Calculated properties

formula  space group  functional  magnetization M [Bohr magnetons per atom]  experiment
tetragonal Cs2MnF4  I4/mmm  r²SCAN+U  0.00  -
orthorhombic BaCa3Rh  Pmma  r2SCAN  0.12  -
monoclinic La4Mg3Co2  P2/m  r2SCAN  0.00  -
cubic NiRhZnIn  F-43m  r2SCAN  0.06  -
orthorhombic Ba3VS5  Pnma  r²SCAN+rVV10  0.00  -
tetragonal La2AgIn  P4/mmm  r2SCAN  0.11  -
monoclinic BaWF5  C2/c  r²SCAN+U  0.00  -
monoclinic SrLaN2  C2/m  r2SCAN  0.00  -
triclinic TlMoH2Cl8  P-1  r²SCAN+U+rVV10  0.08  -
rhombohedral AgFeO3  R-3  r²SCAN+U  0.60  -
Sr2Ca5Ni2  Cmce  r2SCAN  0.00  -
monoclinic Na3Ni(AsO4)(CO3)  P2_1/m  r²SCAN+U  0.00  -
cubic Ti6Rh7Al16  Fm-3m  r2SCAN  0.02  -
monoclinic Pb2Pu2O7  Cm  r²SCAN+U  0.55  -
quadruple perovskite BiCu3Cr4O12  Im-3  r²SCAN+U  0.30  BiCu3Cr4O12 (A-site ordered quadruple perovskite, low-temperature charge-disproportionated phase, C2/m): saturation moment per atom 0.2825 μB (powder, magnetization measurement)
triclinic C22H38F6MnN8O4P  P-1  r²SCAN+rVV10  0.05  -